Within r²SCAN, a (100)-oriented tungsten diarsenide surface in #12 (film thickness 12.0 Å) (remark: doubtful: it includes the strain energy of another functional's geometry) is found to have a surface energy γ of 1.21 J m⁻².

The point defect Au_Ru in fcc ruthenium (1 out of 27) was studied in LDA (VWN), where its density of states N(E) averaged over approximately EF ± 0.4 eV equals 0.987 states/eV per atom.

MoWSeTe₃ in #156 was studied in HSE, where its calculated largest energy gap near the Fermi level equals 1.117 eV and its calculated HOMO-LUMO energy gap ΔEHL equals 1.117 eV.

The point defect P_C in alpha-diniobium carbide in #62 (1 out of 8) was studied in r²SCAN, where its substitution energy equals 1.00 eV.

bronze-phase titanium dioxide was studied in GGA-PBEsol, where its mean atomic volume equals 11.8 Å³ per atom. In experiments on TiO2 (P42/mnm), the volume is 10.38 Å³/atom (diffraction).

a (100)-oriented GaSc₅N₆ surface in #12 (film thickness 13.5 Å) was studied in vdW-DF2 (remark: doubtful: it includes the strain energy of another functional's geometry), where its surface energy γ equals 1.11 J m⁻².

The point defect P_Se (next to 2 Re and 1 W) in ReW₃S₆Se₂ in #8 (25% P doping) was studied in GGA-PBE (remark: doubtful), where its density of states N(E) averaged over approximately EF ± 0.4 eV equals 0.155 states/eV per atom.

a (11-20)-oriented Al₂InP₃ surface in #156 (film thickness 7.9 Å) was studied in HSE06@PBE, where its calculated direct gap Eg,dir equals 2.306 eV.